First-principles data

Measurements on ScO(OH) (Pnma) find a bulk modulus of 101 GPa (powder, in situ X-ray diffraction to 4.12 GPa).
Q: What does r2SCAN meta-GGA give for ScO(OH) (I4/m, no. 87)?
A: The bulk modulus B_0 is 85 GPa.

Measurements on PbTiO3 (distorted CaTiO3 type, P4mm) find a formation enthalpy of -286.5 kcal/mol, or -2.485 eV/atom (298 K).
Task: estimate the HSE06 hybrid DFT result for pre-perovskite PbTiO3 (I4/m).
Answer: ΔE_f -2.38 eV/atom

Task: estimate the r2SCAN0 result for Ba7Ca16HgBr48 (P-31m, no. 162).
Answer: atomic volume 36.0 Å³/atom

Task: estimate the r2SCAN meta-GGA result for Hg4P2Se3 (P2221, no. 17).
Answer: atomic volume 26.8 Å³/atom

Task: estimate the r2SCAN meta-GGA result for BaCaH4 (P4/nmm, no. 129).
Answer: bulk modulus B_0 36 GPa

Task: estimate the r2SCAN meta-GGA result for RhZnSb (F-43m, no. 216).
Answer: ΔE_f -0.36 eV/atom

Task: estimate the r2SCAN meta-GGA result for LiGdSn (P63mc, no. 186).
Answer: ΔE_f -0.72 eV/atom

Task: estimate the r2SCAN meta-GGA result for the Ba2Cu2HfS5(31-1) surface (C2/m, no. 12).
Answer: ionization energy 3.81 eV

As measured, SiO2 (amorphous, fused silica) has a band gap of 8.9 eV.
Q: What does HSE06 hybrid DFT give for sodalite-type SiO2?
A: The calculated band gap is 7.17 eV.

Task: estimate the r2SCAN meta-GGA result for NaSi2P3 (C2/c, no. 15).
Answer: net spin moment 0.00 μB per atom

Task: estimate the r2SCAN+rVV10 result for the Ni8In4TaTe8(10-12) surface (P63/mmc, no. 194) (treated as non-magnetic).
Answer: vacuum work function 4.64 eV

Task: estimate the r2SCAN meta-GGA result for the Fe7Co4Ga(122) surface (P-1, no. 2).
Answer: vacuum work function 4.83 eV

Q: What does an estimate of Ce³⁺'s light (r2SCAN+U ΔSCF and a learned potential's force constants, scaled to measurement) give for K2LiGdH6 (Fm-3m, no. 225) (remark: in a strongly distorted host)?
A: The predicted energy of the 5d–4f luminescence of Ce³⁺ is 1.85 eV.

As measured, TeO2 (Pbca) has a volume of 15.36 Å³/atom (diffraction).
Q: What does HSE06+D3 give for β-TeO2 (Pbca)?
A: The atomic volume is 15.0 Å³/atom.

Q: What does r2SCAN meta-GGA give for Hf3TaC4 (C2/m)?
A: The calculated band gap is 0.00 eV.

Q: What does r2SCAN+rVV10 give for Sm(SeO4)(OH) (P-1, no. 2) (remark: 4f moments left out)?
A: The net spin moment is 0.00 μB per atom.